We ran DFT-PBEsol on wurtzite InSb (remark: without LO-TO splitting) and found that its ω_max(Γ) is 175 cm-1. In the lab, InSb (zincblende, F-43m) shows a highest zone-centre phonon of 179.6 cm⁻¹ (300 K, polarized micro-Raman).